DFT results

LC-ωPBE gives SrPbO2 (Pmmn, #59) a theoretical band gap of 6.65 eV. Measurements on SiAs (C2/m) at ambient pressure find a band gap of 1.45 eV (powder, diffuse reflectance). r²SCAN+D3(BJ) predicts that monoclinic SiAs (C2/m) (at 6 GPa) has a theoretical band gap of 0.51 eV. AM05 predicts that ordered Hg0.2Zn0.8S (I-4m2, #119) has a theoretical band gap of 1.30 eV. GW (G0W0@r²SCAN) gives LiFeF6 (R-3, #148) ([0001]–[11-20] shear strain: +1.8%) a theoretical band gap of 5.47 eV.